First-principles data

According to DFT-PBE, InTaS2 (P63/mmc) has a V/N of 21.7 Å³ per atom.
At the EAM (force field) level, ordered W0.5Mo0.5 (Amm2) shows a V/N of 15.8 Å³ per atom.
According to DFT-r2SCAN, TiSiO4 (Imm2) (at 7.5 GPa) has a V/N of 16.1 Å³ per atom.
According to DFT-PBE, Mn20Mg3B6 (Fm-3m) has a V/N of 10.6 Å³ per atom.
At the BLYP level, Bi7Sb (R3m) (+2% uniaxial strain along [0001]) (remark: doubtful: it relaxed to a cell whose proportions differ from the given one's by over 8%) shows a V/N of 42.8 Å³ per atom.
According to DFT-r2SCAN, BVO4 (I-4) (at 2 GPa) has a V/N of 12.7 Å³ per atom.
According to MACE-MPA-0+D3(BJ) (machine-learned potential), half-Heusler BiPtY has a V/N of 24.6 Å³ per atom.
In the lab, GaLiO2 (Pna21) shows a volume of 10.75 Å³/atom (diffraction). According to DFT-PBE, GaLiO2 (Cmmm) has a V/N of 11.6 Å³ per atom.
According to MACE-MPA-0 (machine-learned potential), Sn3CuAg2 (P63/mmc) has a V/N of 22.5 Å³ per atom.
According to PET-OMat-S (machine-learned potential), Cu4PtLu (F-43m) has a V/N of 14.2 Å³ per atom.
At the AM05 level, NaCl-type VH shows a V/N of 7.5 Å³ per atom.
As measured, SiO2 (P6222) has a volume of 13.23 Å³/atom (diffraction). At the Tersoff (force field) level, SiO2 (P6222) shows a V/N of 14.3 Å³ per atom.
At the DFT-PBEsol level, W2CsP2 (I4/mmm) shows a V/N of 22.3 Å³ per atom.
According to PET-OMat-S (machine-learned potential), Ga8Ru4Gd (I4/mmm) has a V/N of 16.3 Å³ per atom.
When NbC (Fm-3m) is measured, the volume is 11.16 Å³/atom (diffraction). At the CHGNet 0.3.0 (machine-learned potential) level, NbC (P-6m2) shows a V/N of 11.9 Å³ per atom.
According to DFT-PBE, Ti2HfPb3O9 (Pmm2) has a V/N of 13.9 Å³ per atom.